Mn4Co8ZnIn3 [Pm-3m], -0.5% biaxial strain in the (110) plane; DFT-HSE06; magnetization M: 1.76 μ_B/atom
NbW4CrN6 [P-6m2], spins alternating (10-10) planes; DFT-r2SCAN; magnetization M: 0.00 μ_B/atom
VF3Cl [Pm-3m]; LAK (remark: doubtful: the run may have ended in a false, metastable or unconverged electronic or spin state); magnetization M: 0.37 μ_B/atom
Hf3Fe [Pm-3n]; DFT-HSE06 (remark: not the ground state); magnetization M: 0.18 μ_B/atom
CdMnTe2 [Cm], +2% biaxial strain in the (001) plane, other dimensions held; DFT-PBEsol; magnetization M: 0.00 μ_B/atom
Fe5CoPd2Ni2 [P4/mmm], -1% biaxial strain in the (001) plane; DFT-PBEsol; magnetization M: 1.69 μ_B/atom
Ti2Nb2AgCu5 [P4mm]; DFT-PBEsol; magnetization M: 0.05 μ_B/atom
TiCo2Al [P4/mmm], on the lattice of TiRu2Al; DFT-PBEsol; magnetization M: 0.27 μ_B/atom; vs measured: unstrained TiCo2Al (L2_1, Fm-3m): saturation moment per atom = 0.175 μB
GdSc2ZnN [P4/mmm], at 2.5 GPa; LDA+U; magnetization M: 1.49 μ_B/atom
ReF6 [R-3], on the lattice of MnF6; r²SCAN+D3(BJ); magnetization M: 0.14 μ_B/atom
MnPd3Ni4 [I4/mmm]; WC; magnetization M: 0.85 μ_B/atom
FeRh2Te4 [P-1]; HISS; magnetization M: 0.00 μ_B/atom
MnGe [P2_13], spins parallel; DFT (LDA); magnetization M: 0.52 μ_B/atom; vs measured: MnGe (cubic B20 (FeSi type), P213): saturation moment per atom = 1 μB (ceramic, high-field magnetisation)
U2Ni2In [P4/mbm], +1.6% biaxial strain in the (001) plane; DFT-PBEsol; magnetization M: 0.45 μ_B/atom
FeSi [P2_1/c]; r²SCAN+rVV10; magnetization M: 0.48 μ_B/atom; vs measured: FeSi (phase not stated): saturation moment per atom = 0.1 μB (5 K, disordered alloy, per Fe atom, magnetisation measurements)
Mn2PtIn [F-43m]; DFT (LDA); magnetization M: 0.12 μ_B/atom; vs measured: Mn2PtIn (inverse tetragonal Heusler, I-4m2): saturation moment per atom = 0.4 μB (1.8 K, magnetometry)